Calculated properties

Compound, Symmetry, Case, measured, Functional, Remark, Result
H3Se2, "P1, triclinic", external pressure of 4 GPa, -, rev-vdW-DF2, -, hole mass (harmonic mean over directions) 0.716 m_e
AlSc4SiNO8, "P2_1/c, monoclinic", -, -, DFT (PBEsol), doubtful, hole mass (harmonic mean over directions) 3.533 m_e
high-temperature WLa2O6, -, -, -, r2SCAN meta-GGA, doubtful, hole mass (harmonic mean over directions) 2.684 m_e
AuLaCaSSe2, "Cmcm, orthorhombic", external pressure of 2 GPa, -, r2SCAN meta-GGA, -, hole mass (harmonic mean over directions) 0.804 m_e
β-AlCuO2, -, -, "AlCuO2 (delafossite 3R, R-3m): hole mass = 0.9 m_e (single crystal, in the basal plane, 300 K, ARPES)", vdW-DF-C09, doubtful: the gap is so narrow that the bands may be inverted, hole mass (harmonic mean over directions) 4.988 m_e
Cl, "Pbca, orthorhombic", external pressure of 4 GPa, -, r2SCAN+rVV10, -, hole mass (harmonic mean over directions) 1.607 m_e
In2MgSe2Te2, "C2, monoclinic", "(001) biaxial strain, ε = -2.4%", -, DFT-LDA, -, hole mass (harmonic mean over directions) 0.215 m_e
ZnCd2SSe2, "Cmc2_1, orthorhombic", "ε = +2.4% along [100], all other strain components zero", -, mBJ, -, hole mass (harmonic mean over directions) 0.500 m_e
Sr4As2ClBr, "P-1, triclinic", -, -, DFT (PBEsol), -, hole mass (harmonic mean over directions) 0.266 m_e; energy relative to the P2/m order with 46% unlike pairs 28.18 meV/atom
ordered Si0.5Sn0.5, "P3m1, trigonal", -, -, DFT (PBEsol), doubtful: the gap is so narrow that the bands may be inverted, hole mass (harmonic mean over directions) 0.092 m_e
In4KRb3P4H4, "R3m, rhombohedral", -, -, r2SCAN meta-GGA, doubtful: two programs disagree under PBEsol, hole mass (harmonic mean over directions) 0.270 m_e
Cu2UP2O10, "C2/m, monoclinic", -, -, DFT (PBEsol), doubtful, hole mass (harmonic mean over directions) 1.967 m_e
AlInSrF6, "P312, trigonal", -, -, rMS-RPBEl, doubtful, hole mass (harmonic mean over directions) 1.872 m_e
Zr2PbBaO6, "Amm2, orthorhombic", -, -, WC, -, hole mass (harmonic mean over directions) 1.566 m_e
PtNiCa2O6, "P-3m1, trigonal", -, -, mBEEF, doubtful, hole mass (harmonic mean over directions) 1.835 m_e
ZrLiNaF6, "P312, trigonal", -, -, r2SCAN meta-GGA, doubtful, hole mass (harmonic mean over directions) 6.703 m_e
ordered In0.4Al0.6P, "R3m, rhombohedral", "+1.5% (10-10) biaxial strain, out-of-plane dimension fixed", -, DFT (PBEsol), -, "hole mass (harmonic mean over directions) 0.288 m_e; energy relative to the unstrained cell 5.607 meV/atom; mean in-plane stress, positive in tension 2.628 GPa"
Ca2LaInCu2Se6, Pm, -, -, r2SCAN meta-GGA, doubtful, hole mass (harmonic mean over directions) 1.090 m_e
Sn3Br4I2, "P-3m1, trigonal", "(0001) biaxial strain, ε = -2%", -, DFT-LDA, -, hole mass (harmonic mean over directions) 1.222 m_e
GeZr3O8, "P-4m2, tetragonal", -, -, LAK, -, hole mass (harmonic mean over directions) 1.405 m_e
C2H4N2S2, "P2_1/c, monoclinic", external pressure of 2 GPa, -, rVV10, doubtful, hole mass (harmonic mean over directions) 2.267 m_e
GaK3P2, "C2/c, monoclinic", -, -, r2SCAN meta-GGA, doubtful, hole mass (harmonic mean over directions) 2.136 m_e
In2CaO4, "I4/mmm, tetragonal", -, -, TASK, -, hole mass (harmonic mean over directions) 1.728 m_e
MnNa2F4, "Fmmm, orthorhombic", -, -, DFT (PBEsol), doubtful, hole mass (harmonic mean over directions) 5.289 m_e